Calculated properties

formula; symmetry; case; method; remark; result; experiment
tetragonal Y5CoLi4; P4/mmm, #123; -; HSE06; -; "density of states within about 0.2 eV of the Fermi energy 0.700 states/eV per atom; near-EF spin polarization -2.43 %; largest single-site spin moment (m_max) 1.758 Bohr magnetons"; -
tetragonal MgZr2Mo; P4/mmm, #123; +2.25% strain along [001], no Poisson relaxation; SOGGA11; doubtful: it relaxed to a cell whose proportions differ from the given one's by over 8%; calculated E_gap 0.00 eV; -
orthorhombic GeTe; Pmma, #51; -; rev-vdW-DF2; -; "density of states within about 0.2 eV of the Fermi energy 0.257 states/eV per atom; average vF 3.909 10⁵ m/s"; -
SNAS (Sr3Al3Si2NbO14); -; -; r2SCAN; -; bulk modulus B0 107 GPa; -
trigonal CdZrF6; P-31c, #163; -; PET-MAD-S 1.6 (machine-learned potential); -; atomic volume 15.6 Å^3/atom; -
rhombohedral NiZrO3; R-3, #148; -; GAM; doubtful; direction-averaged hole mass mh (harmonic mean) 6.960 m₀; -
cubic NbRuCo4; F-43m, #216; (111) in-plane biaxial strain of +1.5%; PBEsol+DMFT; -; "maximum long-time d-shell magnetic moment in the paramagnetic phase 0.599 Bohr magnetons; max. d-shell μ_inst 1.742 Bohr magnetons; quasiparticle mass enhancement 1.726"; -
pyrite-type GeN2; -; (001) in-plane biaxial strain of +1%; MGGAC; -; calculated smallest direct gap 3.799 eV; -
FeCo2Ga4; I4/mmm; +2.4% biaxial strain in the (001) plane; PBEsol; -; atomic volume 13.0 Å^3/atom; -
pyrite-type SnO2; -; -; MACE-MPA-0 (machine-learned potential); -; atomic volume 11.4 Å^3/atom; SnO2 (P42/mnm): volume 11.97 Å³/atom (diffraction)
trigonal Cd5MgSSe5; P3m1, #156; -; LDA; -; atomic volume 26.1 Å^3/atom; -
rocksalt CdO; -; under biaxial strain of +2% in the (110) plane, other dimensions fixed; HSE06; -; "strain energy Es 10.08 meV per atom; average in-plane stress (σxx + σyy)/2 (tensile > 0) 5.920 GPa"; -